Computed values

Within r²SCAN, Zr substituting for Hf in Hf2IrNi3Si4 (P-4m2) (1 in 8) is found to have an energy of substitution of -0.36 eV.

Within r²SCAN, the (100) surface of Pd8SbTe2 (C2/m) (t_film = 21.4 Å) is found to have an average nearest-neighbor distance of 2.680 Å, a film thickness (nucleus to nucleus) of 20.31 Å and a shortest nearest-neighbor distance of 2.597 Å.

Mn2Al5Ga (Cmmm) was studied in HISS, where its electronic density of states near the Fermi level (within about 0.4 eV) equals 0.336 states/eV per atom, its spin polarization ratio near the Fermi energy equals -10.66 % and its largest on-site spin moment equals 4.220 μB.

A neutral Se-on-Sn antisite in Sc4SnC2Se (P-6m2) (32-atom cell, from the pure elements) was studied in LDA (remark: doubtful: it includes the strain energy of another functional's geometry), where its ΔE_f equals -0.74 eV.

ordered Cs0.5Rb0.5Ag3Te0.5S1.5 (Cm) was studied in HSE, where its volume equals 34.4 Å^3/atom.

A neutral N vacancy (next to 3 Ga, 1 In and 2 Sc) in ScInGaN3 (C2/m) (24-atom cell) was studied in r²SCAN, where its theoretical widest DOS gap near the Fermi level E_F equals 0.406 eV and its theoretical HOMO-LUMO energy gap ΔE_HL equals 0.000 eV.

Mg4Co3RhSi2 (Amm2) was studied in OFR2, where its electronic density of states near the Fermi level (within about 0.4 eV) equals 0.547 states/eV per atom.

The (100) surface of Ta3Mo (Pmma) (t_film = 11.5 Å) was studied in EAM (force field), where its surface energy γ equals 2.07 J/m^2.

Within HSE, ordered YAl0.5Ga0.5O3 (P21/c) is found to have a ΔE_mix vs. Pnma YGaO3 and Pnma YAlO3 of 3.801 meV per atom.

A (110) surface slab of ordered GaP0.5As0.5 (thickness ≈ 10 Å, Sb substituted for the outermost As) was studied in HISS, where its theoretical E_g equals 1.36 eV.

Within r²SCAN, the (11-20) surface of Ga3B2NP4 (R3m) (t_film = 6.9 Å) is found to have a theoretical minimum direct band gap of 1.334 eV.

Within rev-vdW-DF2, a neutral C interstitial in Pd5Au (C2/m) (36-atom cell) is found to have an electronic density of states near the Fermi level (within about 0.4 eV) of 1.379 states/eV per atom.

Co3AsO8 (R-3m) was studied in WC, where its electronic density of states near the Fermi level (within about 0.4 eV) equals 0.707 states/eV per atom, its spin polarization ratio near the Fermi energy equals -51.99 % and its largest on-site spin moment equals 0.471 μB.

The (001) surface of Mg4In5Ga (P-1) (13.5 Å film) was studied in r²SCAN, where its average nearest-neighbor distance equals 2.970 Å, its film thickness (nucleus to nucleus) equals 11.86 Å and its shortest nearest-neighbor distance equals 2.916 Å.

Within r²SCAN, Ni8SiGe7 (R3) is found to have a volume of 12.6 Å^3/atom.

Within r²SCAN, the (100) surface of Au2Cu8Si (C2/m) (t_film = 6.3 Å) is found to have an electronic density of states near the Fermi level (within about 0.2 eV) of 0.375 states/eV per atom.

Within PET-MAD-S 1.6 (machine-learned potential), Bi substituting for Ge (next to 3 Se and 3 Te) in Sn2Ge2SeTe3 (R3m) (1 in 8) is found to have an energy of substitution of -0.22 eV.

The point defect Mg_Hf (15-fold site) in Hf3AlN (Cmcm) (1/18 substitution) was studied in r²SCAN, where its cell parameter a equals 3.307 Å, its b equals 11.37 Å, its lattice parameter c equals 8.834 Å, its average nearest-neighbor distance at the 2-coordinate dopant site equals 2.296 Å and its relative change in volume per atom equals -0.038 %.

The (100) surface of Mo2CoB2 (Immm) (t_film = 7.9 Å) was studied in GGA-PBEsol (remark: doubtful: the cells may differ in a second way, such as a distortion that only some of them made, so their differences needn't come from the stated change), where its electronic density of states near the Fermi level (within about 0.2 eV) equals 0.693 states/eV per atom.

Within PET-MAD-S 1.6 (machine-learned potential), the (11-20) surface of ordered In0.5Ga0.5As (R-3m) (t_film = 5.8 Å) is found to have a surface energy γ of 0.52 J/m^2.

Within GGA-PBEsol, the point defect Lu_Ba in BaCuP2O7 (P-1) (1/4 substitution) is found to have a total spin moment per cell of 3 μB and a largest on-site spin moment of 0.576 μB.

The (100) surface of RhCo (I41/amd) (t_film = 5.4 Å) was studied in GGA-PBEsol, where its vacuum work function equals 4.97 eV.

Within GGA-PBEsol, the neutral point defect Pt_Mo in W2Mo2Ir3Pt (Pmm2) (supercell of 32 atoms) is found to have an electronic density of states near the Fermi level (within about 0.4 eV) of 0.584 states/eV per atom.

Within HSE, Zn2BiVO6 (P-1) is found to have a theoretical widest DOS gap near the Fermi level E_F of 4.269 eV and a theoretical HOMO-LUMO energy gap ΔE_HL of 4.269 eV. As measured, it has a band gap of 2.4 eV (powder, diffuse reflectance).